Computed values

compound  space group  system  functional  remark  mean atomic volume [Å3/atom]  expt.
ordered Si2.5Ge0.5C2  Cm, no. 8  -  PBE  -  12.5  -
tellurium  Pm-3m, no. 221  -  RPBE+D3  -  31.8  Te (P3121): volume 33.94 Å³/atom (diffraction)
TiCo2Al  P4/mmm, no. 123  uniaxially strained by -4.5% along [001]  LDA  -  11.4  -
ordered Ta0.5Nb0.5P  P-6m2, no. 187  +0.75% equibiaxial strain in (0001)  PBEsol  -  15.7  -
ordered Ga0.625Al0.375Se  P3m1, no. 156  -  PBE+D3(BJ)  -  24.5  -
La5Ge3  P63/mcm, no. 193  -  PBE  -  30.7  -
NbMoS2Se2  P-6m2  -  PBE+D3(BJ)  -  19.1  -
BePbSSe  P3m1, no. 156  -  PBEsol  -  23.8  -
BaSrCoNiO5  Pmmm, no. 47  -3% equibiaxial strain in (100)  PBE  -  12.7  -
cubic BaTiO3  Pm-3m  -2% biaxial strain in the (111) plane  rigid-ion Morse (force field)  -  12.4  unstrained BaTiO3 (Pm-3m): volume 12.89 Å³/atom (diffraction)
ordered Ge0.5Si0.5O2  Cmmm, no. 65  uniaxially strained by +1% along [001]  PET-OMat-S (machine-learned potential)  -  8.9  -
In4BP5  Cm, no. 8  -  GFN1-xTB (tight binding)  -  23.2  -
magnesium germanium nitride  P3m1, no. 156  -0.5% equibiaxial strain in (0001)  PBE  -  12.3  -
BaIn2  P4/nmm, no. 129  -  PBE+D3  -  34.1  -
NbAg  P4/mmm, no. 123  -  PBEsol  -  16.8  -
1T-tin diselenide  P-3m1, no. 164  uniaxially strained by -2.25% along [1-100]  LDA  -  24.3  unstrained SnSe2 (P-3m1): volume 25.64 Å³/atom (diffraction)
Li2FeO2  Immm  -  MACE-MPA-0 (machine-learned potential)  doubtful: it relaxed to a cell whose proportions differ from the given one's by over 8%  10.9  -
Zr3CN  R-3  -3% biaxial strain in the (0001) plane  PBEsol  -  14.0  -
Ga3P2As  I-4m2, no. 119  -  SevenNet-l3i5 (machine-learned potential)  -  21.7  -
Lu2ScAlO6  I4/m, no. 87  at a pressure of 16 GPa  r2SCAN  -  10.2  -
SrCdF4  R-3m, no. 166  at a pressure of 8 GPa  PBE  -  14.1  -
ordered Hf0.25Zr0.5Ti0.25S2  I-42m, no. 121  -  PBEsol  -  19.7  -
phosphorus tribromide  P63, no. 173  -  rev-vdW-DF2  -  32.9  -
Ru2Ir2Co  R3m, no. 160  uniaxially strained by +3% along [0001]  PET-OMat-S (machine-learned potential)  -  13.9  -
cubic rubidium hexabromostannate  -  -  r2SCAN  -  34.5  -
Ga3P2Sb  P3m1, no. 156  -2% equibiaxial strain in (0001)  PET-OMAD-S (machine-learned potential)  -  22.0  -
NaYO2  I41/amd  -  MACE-MPA-0 (machine-learned potential)  -  14.1  NaYO2 (C2/c): volume 13.62 Å³/atom (diffraction)
Co4SiGe3  R3  +2% biaxial strain in the (0001) plane  r2SCAN  -  12.0  -
niobium  Im-3m, no. 229  -1.5% equibiaxial strain in (001)  GFN1-xTB (tight binding)  -  18.8  unstrained Nb (Im-3m): volume 18.56 Å³/atom (diffraction)
NiAs-type nickel bismuthide  -  uniaxially strained by +2% along [0001]  PET-OMAD-S (machine-learned potential)  -  19.0  -
sodium bismuth sulfide  Fdd2, no. 43  -  PBEsol  -  23.1  -
NbW2Mo  P4mm, no. 99  -  PBEsol  -  16.0  -